tetragonal Cl4Cs2F2Ge [I4/mmm, no. 139], P = 3 GPa by optB88-vdW => atomic volume 24 Å^3/atom
cubic RuTa3 [Fm-3m, no. 225] by rev-vdW-DF2 => atomic volume 17 Å^3/atom
monoclinic AsIr2SbSe2 [P2_1, no. 4] by r2SCAN meta-GGA => atomic volume 19 Å^3/atom
monoclinic S3Sb2 [P2_1/m, no. 11] by HSE06 hybrid DFT => atomic volume 26 Å^3/atom [expt.: S3Sb2 (Pnma): volume = 24.38 Å³/atom (293 K, diffraction)]
W2TaNbC4 [Pmmm] by PET-OMAD-S (machine-learned potential) => atomic volume 11 Å^3/atom
orthorhombic CaO2Pb [Pnma, no. 62], P = 8 GPa by r2SCAN meta-GGA => atomic volume 15 Å^3/atom
orthorhombic CaO8TeZr2 [Cmmm, no. 65], biaxially strained by +1.5% in the (001) plane by HSE06 hybrid DFT => atomic volume 13 Å^3/atom
orthorhombic CsO6Rb [Cmmm, no. 65] by GGA-PBEsol => atomic volume 19 Å^3/atom
tetragonal GaSeZr [P4/nmm, no. 129] by PET-OMat-S (machine-learned potential) => atomic volume 20 Å^3/atom
HfZr2S6 [P-31m] by PET-OMAD-S+D3(BJ) (machine-learned potential) => atomic volume 20 Å^3/atom
orthorhombic MgO4SiZn [Imma, no. 74] by GGA-PBEsol => atomic volume 10 Å^3/atom
tetragonal FeZr2 [I4/mcm, no. 140] by vdW-DF3-opt2 => atomic volume 18 Å^3/atom [expt.: volume = 19.01 Å³/atom (diffraction)]